formula  space group  case  experiment  theory  remark  volume [Å³ per atom]
C14H30Cl2N4O8  P1  under 1 GPa pressure  C14H30Cl2N4O8 (P1) at ambient pressure: volume = 8.63 Å³/atom (293 K, diffraction)  r2SCAN+D3(BJ)  doubtful: the cell isn't fully relaxed  8
Pd2AuMg  P42/mmc  under uniaxial strain of +1.5% in the [110] direction  -  PET-MAD-S 1.6 (machine-learned potential)  -  16
Cu4Al  P213  (001) biaxial strain, ε = +3%  -  GGA-PBEsol  -  12
HfV2Ta6C6  Immm  (010) biaxial strain, ε = -1.2%  -  GGA-PBEsol  -  12
Rb2ScSbSe4  P2/m  -  -  GGA-PBEsol  -  28
W3Au  Pm-3n  -  -  HSE03  -  16
WSi2  Pnma  -  WSi2 (I4/mmm): volume = 13.48 Å³/atom (diffraction)  LDA  -  14
Cu6AlSn  P-6m2  -  -  HISS  -  13
Pd5Cu3  P4/mmm  -  -  GAM  -  15
Ru2NiGeSi2  P4/mmm  -  -  HSE06  -  12
K2ScInO4  P-6m2  (0001) biaxial strain, ε = +1%  -  PET-OMat-S (machine-learned potential)  -  15
Rh4CuAl3  Pmmm  under 4.5 GPa pressure  -  PET-OMAD-S (machine-learned potential)  -  13
C7H3F2P  P21/m  -  -  rVV10  -  13
Mg2Ni2Si3  C2/m  -1% uniaxial strain along [100]  -  PET-OMAD-S (machine-learned potential)  -  14
VPt4Si5  P3m1  -  -  HSE06  -  16
Cd2STe  R3m  R3m configuration, 12% heteroatomic pairs  -  Stillinger-Weber (force field)  -  29